formula, space group, system, theory, remark, theoretical band-gap energy [eV], experiment
ordered Rb0.8Na0.2H, R-3m, -, HSE06, -, 3.88, -
potassium silver zirconium selenide K2Ag2ZrSe4, C2/m, -, HSE06, -, 0.85, -
Co3NCl2I, Pm, -, rVV10, doubtful, 0.00, -
BeZn4SeTe4, Imm2, +0.5% biaxial strain in the (100) plane, HSE06, -, 2.34, -
Sr3S2Te, P-3m1, -, PBEsol, -, 1.39, -
tantalum zirconium titanium nitride Ta2ZrTiN4, P3m1, -, WC, -, 0.00, -
In2Ga2Sb3As, P3m1, -, LDA, -, 0.00, -
CuNbO3, C2/m, -1% biaxial strain in the (001) plane, r2SCANh, -, 2.06, "unstrained CuNbO3 (monoclinic, C2/m): band gap 2.0 eV"
potassium iridium sulfide KIrS2, R3m, -1.5% uniaxial strain along [0001], SOGGA11-X, -, 4.40, -
beryllium zinc sulfide BeZnS2, P-4m2, +1.5% biaxial strain in the (001) plane, HSE06, -, 4.17, -
Na4Be4As3P, Imm2, -, HSE06, -, 1.89, -
strontium sulfide SrS, R3m, -, LDA (VWN), -, 2.40, SrS (Fm-3m): band gap 4.1 eV
GeTiO4, Cmmm, on the lattice of GeSiO4, PBEsol, -, 1.50, -
ordered Ba0.5Ca0.5F2, I41/amd, -, r2SCANh, -, 8.38, -
KCN, Pnma, -, HSE06, doubtful: two programs disagree under PBEsol, 6.88, -
InAl5Sb6, C222, -, LAK, -, 1.58, -
molybdenum vanadium silicide MoVSi, P4/nmm, -, SCAN, -, 0.00, -
Rb2TiCl4Br2, I4/mmm, "+2.4% biaxial strain in the (001) plane, other dimensions held", HSE06, -, 3.12, -
LiYAuIn intermetallic, F-43m, on the lattice of LiYAuAl, HSE06, -, 0.41, -
CdIn4P4Se, R3m, +1.2% shear strain between [1-100] and [11-20], GW (G0W0@r2SCAN), -, 1.19, -
strontium vanadium oxide Sr2V2O7, C2/m, -, HSE06, -, 4.90, "Sr2V2O7 (P-1): band gap 2.97 eV (powder, UV-visible absorption edge)"
delafossite CuAlO2, R-3m, +0.8% uniaxial strain along [11-20], r2SCAN+D4, -, 2.27, -
Cs3TaSe2Po2, Fmm2, -, HSE06, -, 2.36, -
Na2SiSO6, R3, -, HSE06, -, 6.23, -